DFT results

| formula | space group | system | functional | result | experimental value |
|---|---|---|---|---|---|
| Hf3Si3N8 | R-3m | - | DFT-HSE06 | theoretical smallest direct gap 3.006 eV | - |
| ordered GaSe0.5S0.5 | Cm | - | LMBJ | theoretical smallest direct gap 2.717 eV | - |
| wurtzite ZnTe | P63mc | -1.2% biaxial strain in the (0001) plane | TASK | theoretical smallest direct gap 2.652 eV | ZnTe (P63mc): band gap 2.3 eV (nanostructure, micro-photoluminescence of single nanowires at room temperature) |
| ZnAt2 | P42/nmc | - | HLE17 | theoretical smallest direct gap 2.156 eV | - |
| rhombohedral InSe | - | - | HSE06+D3(BJ) | theoretical smallest direct gap 1.162 eV | smallest direct gap 1.35 eV (rhombohedral) |
| PtCs2Cl2Br2 | Pmm2 | - | DFT-PBEsol | theoretical smallest direct gap 1.884 eV | - |
| Ac4N2O3 | C2/m | - | DFT-HSE06 | theoretical smallest direct gap 2.757 eV; mh* (harmonic average over directions) 2.313 m_0 | - |
| ordered Ga0.25Al0.75N | P-43m | - | evGW0@PBEsol | theoretical smallest direct gap 4.979 eV | Ga0.25Al0.75N (alloy, wurtzite, P63mc): band gap 5.25 eV (film, 300 K, deep-UV photoluminescence) |
| β-Lu2Si2O7 | - | +3% biaxial strain in the (100) plane, other dimensions held | DFT-PBEsol | theoretical smallest direct gap 4.445 eV | unstrained Lu2Si2O7 (C2/m): optical gap 7.15 eV (10 K, exciton peak in synchrotron VUV luminescence excitation) |
| LuYLiF7 | Amm2 | - | HSE12 | theoretical smallest direct gap 8.790 eV | - |
| ZrS3 | P21/m | -1.2% biaxial strain in the (001) plane | B1WC | theoretical smallest direct gap 2.000 eV | unstrained ZrS3 (ZrSe3 type, P21/m): smallest direct gap 2.57 eV (single crystal, E perpendicular to b, optical absorption) |
| Mg3Ga2O6 | R3m | -2.4% biaxial strain in the (0001) plane | r2SCANh | theoretical smallest direct gap 4.519 eV | - |
| zincblende AlN | - | +1% biaxial strain in the (001) plane | DFT-HSE06 | theoretical smallest direct gap 5.421 eV | AlN (F-43m): smallest direct gap 5.93 eV (film, spectroscopic ellipsometry) |
| AlSr2O3H | I4mm | -1.5% biaxial strain in the (110) plane | r2SCAN+rVV10 | theoretical smallest direct gap 4.936 eV | - |
| Ag2MgSiS4 | I-42m | - | vdW-DF3-opt1 | theoretical smallest direct gap 1.478 eV | - |
| ZnBaPH | P3m1 | - | DFT (LDA) | theoretical smallest direct gap 1.343 eV | - |